Computed values

r²SCAN run on PdAu2In6 in C2/c finished: density of states within about 0.4 eV of the Fermi level = 0.332 states/eV per atom, energy relative to the Immm order = -0.193 meV/atom
DD-r²SCANH run on Pb₂ZrTiO₆ in #123 finished: computed band gap = 2.98 eV
vdW-DF-cx run on TiSnS₂Se₂ in #164 finished: volume = 22.2 Å³ per atom
r²SCAN run on SrPtSn in #198 finished: density = 7.801 g/cm³, mean distance to the nearest neighbour = 2.811 Å, lattice constant a = 6.992 Å, mean distance from the Sn site to its 3 nearest neighbours = 2.578 Å
r²SCAN run on LuGaF₆ in #148 finished: formation energy = -3.62 eV per atom
LAK run on K2CaBr4 in I4/mmm, on the lattice of Rb2CaBr4 finished: hole mass (harmonic mean over directions) = 2.013 m_e
PET-MAD-S 1.6 (machine-learned potential) run on Y₆Ru₄ZnCd in #123, -0.75% uniaxial strain along [001] finished: energy relative to the unstrained cell = 0.292 meV/atom, uniaxial stress, positive in tension = -0.622 GPa
TASK run on KMg₄PAs₂ in #123, at 3 GPa finished: computed smallest direct gap = 1.910 eV
r²SCAN+D3(BJ) run on SbCl₅ in #14 finished: computed smallest direct gap = 2.072 eV
PBEsol run on YAlGeO₅ in #55, +2.25% shear strain between [100] and [001] (remark: doubtful) finished: hole mass (harmonic mean over directions) = 1.296 m_e
r²SCAN run on KLiSn₄Cl₁₀ in #97, at 3 GPa finished: hole mass (harmonic mean over directions) = 1.013 m_e
r²SCAN run on TiNbMo6 in P4/mmm, +4.5% shear strain between [110] and [001] finished: density of states within about 0.2 eV of the Fermi level = 0.575 states/eV per atom, energy relative to the unstrained cell = 6.936 meV/atom, shear stress = 3.011 GPa
PBEsol run on Ba₄CuAuSb₂ in #123 finished: elastic constant C33 = 62.90 GPa, elastic constant C44 = 16.36 GPa, Poisson's ratio (Hill average) = 0.278, longitudinal speed of sound in a polycrystal = 3.007 km/s, transverse speed of sound in a polycrystal = 1.668 km/s, elastic Debye temperature = 171.6 K
PET-OMat-S (machine-learned potential) run on Fe7Cr6 in R-3m finished: elastic constant C44 = 79.70 GPa, Poisson's ratio (Hill average) = 0.185, longitudinal speed of sound in a polycrystal = 5.477 km/s, transverse speed of sound in a polycrystal = 3.404 km/s, elastic Debye temperature = 498.1 K
PBEsol run on Ir₂InB in #63, +1% uniaxial strain along [010] finished: volume = 13.7 Å³ per atom
SevenNet-0 (machine-learned potential) run on chalcopyrite CuGaSe2 in I-42d, +0.8% biaxial strain in the (110) plane finished: volume = 22.8 Å³ per atom [lab value: unstrained CuGaSe2 (I-42d): volume = 21.76 Å³/atom (293 K, diffraction)]